{"formula": "orthorhombic Au2CdGeSe2Te2", "sg": "Fmm2, #42", "xc": "DFT (r2SCAN)", "cell volume per atom [Å³/atom]": 28.8}
{"formula": "tetragonal Au2NiSn", "sg": "P4/mmm, #123", "xc": "DFT (r2SCAN)", "DOS within ~0.2 eV of EF [states/eV per atom]": 0.590, "average Fermi velocity [10⁵ m/s]": 5.664, "isotropic shear modulus μ (Hill approximation) [GPa]": 21.56, "aggregate Young's modulus Y (VRH) [GPa]": 61.50, "C11 [GPa]": 167.8, "C12 [GPa]": 130.4}
{"formula": "Mo2AsN", "sg": "Pmm2", "xc": "DFT (r2SCAN)", "cell volume per atom [Å³/atom]": 13.2}
{"formula": "TiV3Mn4", "sg": "C2/m", "xc": "DFT-PBEsol", "ΔEf [eV per atom]": -0.33}
{"formula": "tetragonal Y2Pb", "sg": "P4/nmm, #129", "case": "constrained to the Y2Sb lattice", "xc": "rMS-RPBEl", "DOS within ~0.2 eV of EF [states/eV per atom]": 0.586}
{"formula": "tetragonal NbZrTi2O8", "sg": "P422, #89", "xc": "MN15", "net magnetization [μB/atom]": 0.08}
{"formula": "tetragonal Zr2Co2GeSb", "sg": "I-42d, #122", "xc": "MACE-MPA-0 (machine-learned potential)", "cell volume per atom [Å³/atom]": 17.9}
{"formula": "tetragonal MgScAl6", "sg": "P4/mmm, #123", "case": "(001) plane strained biaxially by -1%", "xc": "DFT-PBEsol", "DOS within ~0.2 eV of EF [states/eV per atom]": 0.385, "energy difference ΔE with respect to the unstrained lattice [meV atom⁻¹]": 1.799, "average in-plane stress (tensile positive) [GPa]": -1.798}
{"formula": "Cr4ZrSe8", "sg": "P-3m1", "case": "on the lattice of Cr4TiSe8", "xc": "hybrid DFT (HSE06)", "max. atomic spin moment ms [Bohr magnetons]": 3.052}
{"formula": "rhombohedral NbMoS4", "sg": "R3m, #160", "case": "P = 1.5 GPa", "xc": "r2SCAN+D3(BJ)", "cell volume per atom [Å³/atom]": 17.9}
{"formula": "CuNi5Al2", "sg": "I4/mmm", "xc": "DFT-PBEsol", "cell volume per atom [Å³/atom]": 11.0}
{"formula": "Zr2SiC", "sg": "P63/mmc", "case": "on the lattice of Zr2GaC", "xc": "MS-PBEl", "DOS within ~0.2 eV of EF [states/eV per atom]": 0.342}
{"formula": "triclinic C18H10Cl2O2S2", "sg": "P-1, #2", "xc": "PET-MAD-S 1.6+D3(BJ) (machine-learned potential)", "cell volume per atom [Å³/atom]": 11.2, "observed": "volume 11.20 Å³/atom (130 K, diffraction)"}
{"formula": "orthorhombic silver(I) dicyanamide", "sg": "Pnma, #62", "case": "(001) plane strained biaxially by -3%", "xc": "DFT (r2SCAN)", "theoretical Eg [eV]": 3.66}
{"formula": "orthorhombic Ta2NbW5", "sg": "Cmmm, #65", "xc": "DFT-PBEsol", "elastic-constant Debye temperature TD [K]": 339.2}
{"formula": "C5H5FIN", "sg": "P21/m", "xc": "HISS+SOC", "theoretical Eg [eV]": 3.18}